r²SCAN predicts that NbW4Mo3 (Pmmm) has a volume of 16.0 Å³ per atom. r²SCAN predicts that Mg4Co2In5 (P2/m) has a volume of 20.2 Å³ per atom. r²SCAN gives SrAg2InF8 (P-1) a volume of 14.2 Å³ per atom. r²SCAN gives SrZn(AsO4)(OH) (P2_12_12_1) a volume of 11.9 Å³ per atom. r2SCAN+rVV10 predicts that diindium selenide (I4_1/amd) has a volume of 24.7 Å³ per atom. r²SCAN gives Sr9Pb3N2 (P-3m1) a volume of 31.8 Å³ per atom. r²SCAN gives Hf4C2Bi (R-3m) a volume of 17.5 Å³ per atom. r²SCAN gives Zr2MoAl (P4/mmm) a volume of 19.1 Å³ per atom. r²SCAN gives Sc3Ga (P63/mmc) a volume of 21.1 Å³ per atom. Measurements on LaSbS2Br2 (P21/c) find a volume of 28.48 Å³/atom (diffraction). r2SCAN+rVV10 predicts that LaSbS2Br2 (P2_1/c) has a volume of 28.2 Å³ per atom. r²SCAN predicts that La2Rh3GeSi4 (P-4m2) has a volume of 18.0 Å³ per atom. r²SCAN gives Ba2Pd3CuSn4 (P-4m2) a volume of 24.3 Å³ per atom. r2SCAN+rVV10 gives RbAuI2 (R-3m) a volume of 58.3 Å³ per atom. r²SCAN predicts that RbTiSbO4 (P2_1/m) has a volume of 19.0 Å³ per atom. r2SCAN+rVV10 gives Cs2RbCd2Br7 (I4/mmm) a volume of 35.4 Å³ per atom. r2SCAN+rVV10 gives CdSn2S3 (Imm2) a volume of 25.1 Å³ per atom.